crystal, symmetry, system, functional, theoretical energy gap [eV], expt.
BaCa2Br6, P-31m, +1.2% uniaxial strain along [0001], DD-RSH-CAM, 7.64, -
trigonal Zr3SSeTe4, P3m1, -, rev-vdW-DF2, 0.00, -
Ga3AlSb4, P-43m, -, WC, 0.18, -
orthorhombic AlGaB2P4, Amm2, -1% (001) biaxial strain, revM06, 2.54, -
rhombohedral AlGaSb2S6, R3m, -, HSE06+D3(BJ), 0.82, -
ε1-copper germanide, Pmmn, -, PBEsol+D3(BJ), 0.00, -
tetragonal AuH4WNS4, I-4, lattice parameters set to AgH4WNS4 values, DD-PBE0+SOC, 2.41, -
monoclinic In4AuAgNi2Cu2, Cm, -, optB88-vdW, 0.00, -
chalcopyrite AlGaN2, -, -, HSE06, 4.24, -
Cs2MgSnTe4, I-42m, -, DD-r²SCANH, 2.43, -
A15 V3Pt, Pm-3n, -, HISS, 0.00, "band gap = 0 eV (a metal, no gap)"
tetragonal Sm-Ag-In compound SmAg2In, I4/mmm, -, HSE06, 0.00, -